Calculated properties

In experiments on In0.5Ga1.5O3 (alloy, monoclinic beta-Ga2O3 type (dominant), C2/m), the band gap is 4.55 eV (film). Within HSEsol, InGa3O6 (space group Cm) is found to have a computed minimum direct band gap of 2.906 eV.